Computed values

wakefieldite (cerium(III) vanadate) by r2SCAN+D4 -> spin magnetic moment of Ce 0.88 μ_B
beta-strontium carbodiimide by vdW-DF3-opt2 -> a 3.937 Å, c 15.152 Å [lab value: a = 3.973, c = 15.028 Å (293 K, diffraction)]